compound & symmetry & case & lab value & theory & remark & result \\
\hline
LaAsO3 & #11 & - & - & HSE06 hybrid DFT & - & computed energy gap 3.96 eV \\
La4As2O & #139 & - & - & r2SCAN+rVV10 & the magnetic order is undecided & net magnetization 0.15 μB/atom \\
brannerite CdV2O6 & - & - & - & HSE06 hybrid DFT & - & computed energy gap 3.62 eV \\
Ce3Th4O14 & #12 & - & - & HSE06 hybrid DFT & - & net magnetization 0.00 μB/atom \\
ordered Mg0.25Cd0.5Zn0.25Te (103) surface & #82 & - & - & r2SCAN+rVV10 & - & surface formation energy 0.55 J/m² \\
NaFeTi3O8 & Cm & - & - & r2SCAN+U & - & maximum on-site magnetic moment 3.88 Bohr magnetons; μ_0M 0.00 T; energetic preference for ferromagnetism over the lowest-lying alternative ordering -94 meV per magnetic atom \\
CdPd3O4 & #223 & - & volume 11.83 Å³/atom (diffraction) & r2SCAN meta-GGA & - & mean atomic volume 11.9 A^3/atom \\
Ga2TiO5 & #63 & - & - & r2SCAN meta-GGA & - & mean atomic volume 11.1 A^3/atom \\
RuTaO4 & #109 & - & - & r2SCAN meta-GGA & - & volumetric mass density 8.54 g/cm³; energy relative to competing phases 33 meV per atom; cohesive energy 6.49 eV/atom; D(E_F) 0.08 per eV per atom \\
YCoNi (211) surface & #74 & - & - & r2SCAN meta-GGA & - & work function 3.38 eV \\
Ba3Al2Si2 & #71 & - & volume 29.86 Å³/atom (diffraction) & r2SCAN meta-GGA & - & mean atomic volume 31.6 A^3/atom \\
FeNbO4 & C2/m & (110) surface & - & r2SCAN meta-GGA & - & surface formation energy 0.80 J/m² \\